DFT results

Task: estimate the HSE06 result for tetragonal HfO2 (-1.6% uniaxial strain parallel to [110]).
Answer: volume per atom 10.8 A^3/atom
Measurements on unstrained HfO2 (P21/c) find a volume of 11.53 Å³/atom (diffraction).

Task: estimate the HSE06 result for PdCo2Ni2Si10 [R3m] (at 3 GPa).
Answer: volume per atom 12.9 A^3/atom

Q: What does WC give for Na2MgZrSeS3 [C2/m] (C2/m-ordered, unlike-pair fraction 44%)?
A: The theoretical band gap is 0.82 eV.

Q: What does rev-vdW-DF2 give for Hf2Zr2Se7Te [Pm] (+0.75% uniaxial strain parallel to [100])?
A: The theoretical band gap is 0.00 eV.

Q: What does PBEsol give for Ti5VC6 [C2/m] (on the lattice of Hf5VC6)?
A: The reflectivity at 589 nm is 54.81 %, the refractive index at 589 nm is 4.125, the imaginary part of the refractive index at 589 nm is 3.202, the refractive index at 193 nm is 1.262 and the imaginary part of the refractive index at 193 nm is 2.306.

Q: What does PBEsol give for BiGa2FeO6 [R3] (at the lattice parameters of BiIn2FeO6)?
A: The elastic stiffness coefficient c11 is 74.60 GPa, the elastic stiffness coefficient c12 is 45.81 GPa, the elastic stiffness coefficient c13 is -50.10 GPa, the elastic stiffness coefficient c33 is -256.2 GPa, the elastic stiffness coefficient c44 is -2.89 GPa and the largest on-site spin moment is 3.754 μB.

Q: What does r2SCAN give for Ta4Ru2NiAl9 [P4mm] (-4.5% biaxial strain in the (001) plane)?
A: The lattice parameter along the a axis is 3.726 angstrom, the unit cell dimension c is 16.91 angstrom, the ρ is 8.681 g cm⁻³, the mean nearest-neighbour distance is 2.611 angstrom, the distance from tantalum to the closest atom in its first coordination shell is 2.635 angstrom and the largest Ta–ligand distance in the first coordination shell is 2.902 angstrom.

Task: estimate the MVS result for Hf4CoCu3 [Pmm2].
Answer: density of states N(E) averaged over approximately E_F ± 0.2 eV 0.850 states/eV per atom

Q: What does RS-DDH give for ScAlO3 [P21/m]?
A: The theoretical smallest direct gap is 8.244 eV.

Q: What does r2SCAN give for PbSnZn2Te4 [P3m1]?
A: The volume per atom is 36.1 A^3/atom.

Task: estimate the PBEsol result for L12 Ni3Ge.
Answer: volume per atom 10.9 A^3/atom

Q: What does r2SCAN give for Mg2CuAu3Zn10 [Cm]?
A: The ΔH_f is -0.17 eV atom⁻¹.